At the r2SCAN meta-GGA level, CdFeC2O6 (space group R-3) (spins alternating (10-10) planes) shows a volume of 10.5 Å³ per atom.
According to rMS-RPBEl, SrTiH₄ (space group R3̄m, no. 166) has a volume of 11.0 Å³ per atom.
At the r2SCAN+D3(BJ) level, ZnSe (space group R-3m) shows a volume of 24.8 Å³ per atom. Experiment gives ZnSe (F-43m) a volume of 22.55 Å³/atom (diffraction).
At the PET-OMat-S (machine-learned potential) level, WFe₂Ni₅ (space group I4/mmm, no. 139) shows a volume of 11.6 Å³ per atom.
According to MACE-MPA-0 (machine-learned potential), MnRhCoGe (space group F-43m) has a volume of 13.1 Å³ per atom.
At the HSE06 hybrid DFT level, Ti₅Se₄ (space group I4/m, no. 87) (at p = 2.5 GPa) shows a volume of 17.3 Å³ per atom.
According to HSE06 hybrid DFT, wurtzite-stannite Cu₂HgGeS₄ (+2.25% (010) biaxial strain) has a volume of 20.7 Å³ per atom. In experiments on unstrained Cu2HgGeS4 (I-42m), the volume is 19.84 Å³/atom (diffraction).
At the r2SCAN meta-GGA level, KInCl3 (space group R3) shows a volume of 31.7 Å³ per atom.
At the HISS level, Y₃PdIn₅ (space group P6̄2m, no. 189) (uniaxially strained by +1.5% along [11̄00]) shows a volume of 24.0 Å³ per atom.
At the mBEEF level, In₃P₂As (space group Immm, no. 71) shows a volume of 21.4 Å³ per atom.
According to GGA-PBEsol, BaLaNO (space group R3m, no. 160) (-0.8% (0001) biaxial strain) has a volume of 19.2 Å³ per atom.
At the GGA-PBEsol level, Ti6CrWFe4 (space group I4/mmm) shows a volume of 13.2 Å³ per atom.
At the r2SCAN meta-GGA level, rhombohedral BiAlO3 (space group R3c) (+2% biaxial strain in the (10-10) plane) shows a volume of 11.4 Å³ per atom.
According to r2SCAN meta-GGA, ZrNi₂Cd₅ (space group I4/mmm, no. 139) has a volume of 17.9 Å³ per atom.
According to MEAM (force field), L12 Pt₃Al (+1% (111) biaxial strain) has a volume of 14.6 Å³ per atom.
According to GGA-PBEsol, YbLa2O4I (space group P4/mmm) has a volume of 18.8 Å³ per atom.
According to SG4, Ti₃MnPd₄ (space group P4/mmm, no. 123) has a volume of 14.4 Å³ per atom.
According to GGA-PBEsol, Cd2OTe (space group I-42d) (+1.5% biaxial strain in the (100) plane) has a volume of 23.6 Å³ per atom.
According to SevenNet-0 (machine-learned potential), TiAgGa (space group P63/mmc) (+1% biaxial strain in the (0001) plane) has a volume of 17.0 Å³ per atom.
At the PET-MAD-S 1.6+D3(BJ) (machine-learned potential) level, M'-LuTaO₄ (-1.5% (010) biaxial strain) shows a volume of 11.5 Å³ per atom. In the lab, unstrained LuTaO4 (P2/c) shows a volume of 11.92 Å³/atom (diffraction).
According to MACE-MPA-0 (machine-learned potential), Sc₃ZrRu₄ (space group C2/m, no. 12) has a volume of 16.9 Å³ per atom.
At the r2SCAN meta-GGA level, Nb₃B₄ (space group Immm, no. 71) shows a volume of 10.5 Å³ per atom. Experiment gives it a volume of 10.97 Å³/atom (diffraction).
According to PET-OMAD-S (machine-learned potential), GaTlBi₂ (space group Ama2, no. 40) has a volume of 35.6 Å³ per atom.
At the r2SCAN meta-GGA level, V₅Ru₄Co (space group P4/mmm, no. 123) shows a volume of 13.2 Å³ per atom.
At the GGA-PBEsol level, Sr₂ScAgO₆ (space group Fm3̄m, no. 225) shows a volume of 12.7 Å³ per atom.
According to r2SCAN+D3(BJ), ZrSn3S5Te3 (space group P3m1) has a volume of 26.3 Å³ per atom.
According to GGA-PBEsol, PtCu₆In (space group P6̄m2, no. 187) has a volume of 12.9 Å³ per atom.
According to HSE06 hybrid DFT, Cs₂Ag₂NiPdSe₄ (space group Pmm2, no. 25) has a volume of 29.5 Å³ per atom.
According to HSE06 hybrid DFT, Ga3Al2P4As (space group R3m) has a volume of 20.9 Å³ per atom.
According to Stillinger-Weber (force field), Cd₃S₂Te (space group Cm, no. 8) (Imm2 atomic arrangement) has a volume of 27.6 Å³ per atom.
At the HSE06 hybrid DFT level, Ba₂Mg₂Sb₃ (space group C2/m, no. 12) (uniaxially strained by -0.5% along [001]) shows a volume of 34.2 Å³ per atom.
At the PET-OMat-S (machine-learned potential) level, WCo₂Pt (space group I4/mmm, no. 139) (at p = 5 GPa) shows a volume of 12.8 Å³ per atom.